Simulation summary

Calculations on Ga3Al2Bi3Sb2 (C2) with TASK yield a computed E$_{g}$ of 0.3 eV.
When unstrained BiAsO4 (I41/a) is measured, the volume is 12.58 Å³/atom (diffraction). With PET-OMat-S (machine-learned potential), we obtain for BiAsO4 (I41/a) (-1.5% biaxial strain in the (110) plane) a cell volume per atom of 13 Å³/atom.
Experiment gives BeO (P63mc) at ambient pressure a volume of 6.90 Å³/atom (diffraction). With PET-OMat-S+D3(BJ) (machine-learned potential), we obtain for BeO (F-43m) (at 2 GPa) a cell volume per atom of 7 Å³/atom.
Calculations on full-Heusler Fe$_{2}$GaV (under biaxial strain of -2.25% in the (001) plane) with DFT (r2SCAN) yield a lowest optical phonon frequency at Γ (imaginary shown as negative) of 224.8 cm⁻¹.
Calculations on Cd2PdPtH8 (C2/m) with hybrid DFT (HSE06) yield a lowest optical phonon frequency at Γ (imaginary shown as negative) of -98.23 cm⁻¹.
With DFT (PBEsol), we obtain for As1 Co3 Mg2 (#166) an elastic stiffness c13 of 85.46 GPa, an elastic stiffness c33 of 283.1 GPa, an elastic stiffness c44 of 71.30 GPa, a largest atomic spin magnetic moment of 0.717 μB, a ν$_{VRH}$ of 0.278 and a longitudinal sound velocity v$_{l}$ (polycrystalline) of 6.168 km s⁻¹.
With hybrid DFT (HSE06), we obtain for α-NaFeO2-type SrHfN$_{2}$ a computed smallest direct gap of 1.822 eV.
With OFR2, we obtain for BaCa3Se4 (Pm-3m) a m$_{e}$* of 0.41 m_e.